Computed values

calcium zinc oxide (Ca4ZnO5) (I4, no. 79), ε_biax = +0.5% in the (001) plane | hybrid DFT (HSE06) | volume per atom: 13.2 Å³ per atom
NbNi3 (R-3m) | DFT (PBEsol) | electronic DOS in a window of about ±0.4 eV centered on the Fermi energy: 0.830 states/eV per atom | ΔE relative to I4/mmm: 36.08 meV/atom
MnI2 (C2/m), on the lattice of MnAt2 | r2SCAN+D3(BJ) | calculated E_g: 2.40 eV [expt.: MnI2 (P-3m1): band gap 4.4 eV (film, 1 layer, scanning tunnelling microscopy and spectroscopy)]
chalcopyrite-type zinc silicon phosphide | RPA@r2SCAN | formation enthalpy: -0.40 eV atom⁻¹ [expt.: formation enthalpy -123.9 kJ/mol]
indium nickel antimonide (InNiSb) (F-43m, no. 216) | DFT (LDA) | C44: 34.30 GPa | Poisson's ratio (Voigt–Reuss–Hill average): 0.333 | longitudinal sound velocity v_l (polycrystalline): 4.343 km/s | polycrystalline shear wave velocity: 2.175 km/s | Debye temperature Θ_D from the average sound velocity: 270.1 K
CdGeTe (P3m1, no. 156) | r2SCAN+rVV10 | volume per atom: 25.4 Å³ per atom
lead hafnium selenide (PbHfSe3) (Amm2, no. 38) | DFT (LDA) | formation enthalpy: -0.78 eV atom⁻¹
RuSn2 intermetallic (Fm-3m, no. 225) | PET-MAD-S 1.6 (machine-learned potential) | volume per atom: 21.1 Å³ per atom [expt.: RuSn2 (I4/mcm): volume 19.37 Å³/atom (diffraction)]
scandium cobalt gallium germanide (Sc3CoGa3Ge2) (P-62m, no. 189), uniaxial [1-100] strain of -1.5% | PBEsol+DMFT | largest screened d-shell local moment in the paramagnetic phase: 0.092 μ_B | highest instantaneous on-site magnetic moment of the d electrons: 1.387 μ_B | quasiparticle mass enhancement: 1.067
Y3TaCo8 intermetallic (R3m, no. 160) | mBEEF | electronic DOS in a window of about ±0.4 eV centered on the Fermi energy: 0.617 states/eV per atom | spin polarization around the Fermi energy: -13.47 % | largest local magnetic moment (spin contribution): 1.168 μ_B
BaPb2Te3 (P-3m1) | N12-SX | calculated E_g: 1.83 eV
marcasite FeS2 (Pnnm) | DFT (r2SCAN) (remark: without LO-TO splitting) | highest phonon wavenumber at q = 0 (without LO–TO splitting): 457 cm-1 [expt.: highest zone-centre phonon 455 cm⁻¹ (Raman scattering)]
Ag2CuAu9 intermetallic (C2/m, no. 12) | hybrid DFT (HSE06) | volume per atom: 17.2 Å³ per atom
barium zirconium telluride (Ba4Zr3Te10) (I4/mmm, no. 139) | DFT (r2SCAN) | electronic DOS in a window of about ±0.4 eV centered on the Fermi energy: 0.189 states/eV per atom
cobalt germanide (Co5Ge) (P-3m1, no. 164) | DFT (PBEsol) (remark: doubtful: the cell is unstable against strain in DFT) | C11: 340.5 GPa | C12: 215.9 GPa | C13: 118.4 GPa | C33: 393.7 GPa | C44: 50.07 GPa
W3SiC (Cmcm, no. 63) | DFT (PBEsol) | lowest optical phonon frequency at Γ (imaginary shown as negative): 30.71 cm-1